Computed values

We ran DFT-PBE on ordered Zr0.5Ti0.5O2 (P21212) (remark: doubtful) and found that its directionally averaged hole effective mass (harmonic mean) is 1.974 m0.
We ran SevenNet-l3i5 (machine-learned potential) on In2Mn3Re3C2 (P4mm) (-0.5% biaxial strain in the (110) plane) (remark: not the ground state) and found that its volume is 13.5 Å3/atom.
When NbV2Si6 (C222) (at 2 GPa) is calculated with DFT-PBEsol, the longest V–X distance (X = first-shell neighbor) is 2.711 angstrom and the ΔV/V0 is -1.061 %.
When Ta3Si (Pm-3n) (on the lattice of V3Si) is calculated with DFT-r2SCAN, the ⟨dNN⟩ is 2.408 angstrom and the mean distance d_avg of the 14 nearest atoms from the Ta site is 2.718 angstrom.
When In2GaSeS3 (P3m1) (at 3 GPa) is calculated with PBE+D3(BJ), the density of states within about 0.2 eV of the Fermi energy is 0.442 states/eV per atom.
We ran DFT-PBEsol on strontium gallium tantalate (I4/m) (-1% uniaxial strain along [001]) and found that its volume is 12.2 Å3/atom. When unstrained Sr2GaTaO6 (I4/m) is measured, the volume is 12.27 Å³/atom (298 K, diffraction).
We ran DFT (LDA) on Ga4NiPdLa2 (Amm2) and found that its density of states within about 0.2 eV of the Fermi energy is 0.674 states/eV per atom.
We ran GFN1-xTB (tight binding) on hexagonal boron nitride (+2% uniaxial strain along [1-100]) and found that its electron effective mass is 0.72 m0.
When zinc-blende GaP (F-43m) (+2% uniaxial strain along [110], other dimensions held) is calculated with GW (G0W0@PBE), the calculated smallest direct gap is 2.496 eV. Experiment gives unstrained GaP (F-43m) a smallest direct gap of 2.88 eV (0 K, optical absorption).
When ordered Hg0.5Zn0.5Se0.5Te0.5 (R3m) (+2% uniaxial strain along [11-20]) is calculated with PET-OMAD-S+D3(BJ) (machine-learned potential) (remark: without LO-TO splitting), the highest optical phonon frequency at Γ is 217 cm-1.
We ran PET-OMat-S (machine-learned potential) on TiGa3 (Pm-3m) and found that its volume is 16.0 Å3/atom. When TiGa3 (I4/mmm) is measured, the volume is 15.75 Å³/atom (diffraction).
We ran rVV10 on Ti2ZrBa3O9 (Cmm2) and found that its volume is 14.0 Å3/atom.
We ran PET-OMat-S (machine-learned potential) on HfTi2O6 (C2) (+4.5% shear strain between [010] and [100]) and found that its ΔE vs. the undeformed cell is 2.262 meV/atom and its shear stress component is 0.744 GPa.
We ran DFT-PBE on CaY6Ag (P-6m2) and found that its density of states within about 0.2 eV of the Fermi energy is 1.930 states/eV per atom.
We ran PBE+U on MnHfSr2O6 (Fm-3m) and found that its ΔHf is -3.16 eV per atom.
We ran DFT-PBE on NiAl (P4/mmm) (on the lattice of TiAl) and found that its bulk modulus B is 28 GPa. In experiments on unstrained NiAl (Pm-3m), the bulk modulus is 166 GPa.
When YGa2B3N6 (P3m1) is calculated with DFT-PBE, the electron effective mass is 1.89 m0.
We ran PET-OMAD-S (machine-learned potential) on Pb4HfZrSn2O12 (Amm2) (+1% biaxial strain in the (100) plane) and found that its ΔE vs. the undeformed cell is 2.206 meV/atom and its avg. in-plane stress (+ = tension) is 2.470 GPa.
We ran DFT-PBEsol on a sheet of MoW2S6 (-0.5% biaxial strain in its plane) and found that its directionally averaged hole effective mass (harmonic mean) is 0.478 m0, its ΔE vs. the undeformed cell is 0.963 meV/atom and its mean in-plane 2D stress (positive = tensile) is -0.926 N/m.
When CoFeB2 (Pmn21) is calculated with CHGNet 0.3.0 (machine-learned potential), the volume is 7.9 Å3/atom.
We ran DFT-PBEsol on B2 NiGa (Pm-3m) (-2% biaxial strain in the (110) plane) and found that its wavenumber of the lowest-lying optical phonon at the Brillouin zone centre (negative if imaginary) is 201.2 cm-1.
We ran DFT-PBEsol on SnPbSi2Ge4 (Fmm2) (-1.5% biaxial strain in the (001) plane) and found that its density of states within about 0.2 eV of the Fermi energy is 0.042 states/eV per atom, its ΔE vs. the undeformed cell is 3.934 meV/atom and its avg. in-plane stress (+ = tension) is -1.635 GPa.
We ran DFT-r2SCAN on niningerite (magnesium sulfide) and found that its bulk modulus B is 81 GPa. As measured, it has a bulk modulus of 78.9 GPa.
We ran r²SCAN+rVV10 on lithium niobate (C2/m) (+1% uniaxial strain along [010], other dimensions held) (remark: doubtful) and found that its directionally averaged hole effective mass (harmonic mean) is 1.487 m0.
When Sn7Ge2Si7 (P3m1) (at 3 GPa) is calculated with TPSS, the density of states within about 0.4 eV of the Fermi energy is 0.163 states/eV per atom.
We ran PET-OMat-S (machine-learned potential) on Si3Sb4 (P63/m) and found that its volume is 33.0 Å3/atom.
We ran DFT-PBEsol on AuPd (R-3m) (+3.6% biaxial strain in the (10-10) plane, other dimensions held) and found that its calculated band-gap energy is 0.00 eV.
When CSi7 (Pm) (-3% uniaxial strain along [100]) is calculated with DFT-r2SCAN, the longest C–X distance (X = first-shell neighbor) is 2.088 angstrom and the mean transverse strain ε_trans is 0.439 %.
When CuAl2 (P-3m1) is calculated with PET-OMAD-S (machine-learned potential), the volume is 14.3 Å3/atom. Experiment gives CuAl2 (I4/mcm) a volume of 14.96 Å³/atom (diffraction).
When MoAsI (P-6m2) is calculated with DFT (LDA), the ΔHf is 0.01 eV per atom.
We ran DFT-PBE on ordered Mo0.25W0.75 (Fm-3m) (on the lattice of Nb3Mo) and found that its ⟨dNN⟩ is 2.826 angstrom and its mean distance d_avg of the 8 nearest atoms from the W site is 2.826 angstrom.
We ran SevenNet-l3i5 (machine-learned potential) on Ni3Co2Si10 (Immm) and found that its volume is 13.0 Å3/atom.